DFT results

Al2Ba3Ge4 [No. 12] / PET-MAD-S 1.6+D3(BJ) (machine-learned potential) / formation energy: -0.64 eV per atom
ordered LaIn0.25Ga0.75 [No. 166] / PET-MAD-S 1.6 (machine-learned potential) / formation energy: -0.61 eV per atom
Mo2STe5W [No. 8] / r²SCAN+rVV10 / formation energy: -0.34 eV per atom
Ga5In2P3Sb4 [No. 160] / HSE06 hybrid DFT / formation energy: -0.28 eV per atom
SnAs [I4mm] / DFT (PBEsol) / formation energy: -0.09 eV per atom
Ga3Sr2 [No. 43] / HSE06 hybrid DFT (remark: doubtful: it includes the strain energy of another functional's geometry) / formation energy: -0.41 eV per atom
ε-Ti2N [P42/mnm] / PET-OMAD-S (machine-learned potential) / formation energy: -1.49 eV per atom; vs measured: formation enthalpy = -397.4 kJ/mol (handbook value quoted as experimental)
LaSb6Y5 [No. 12] / WC (remark: doubtful: it includes the strain energy of another functional's geometry) / formation energy: -1.22 eV per atom
Co2PdPtSi2 [No. 99] / DFT-LDA (remark: doubtful: it includes the strain energy of another functional's geometry) / formation energy: -0.61 eV per atom
Ag2Au7Cd [No. 12] / r2SCAN meta-GGA / formation energy: -0.10 eV per atom
Pb2ZnO2Cl2 [C2/m], sheet, 1 layer / DFT-LDA (remark: doubtful: it includes the strain energy of another functional's geometry) / formation energy: -1.39 eV per atom
BaY3Ru [Pmma] / BEEF-vdW (remark: doubtful: it includes the strain energy of another functional's geometry) / formation energy: -0.15 eV per atom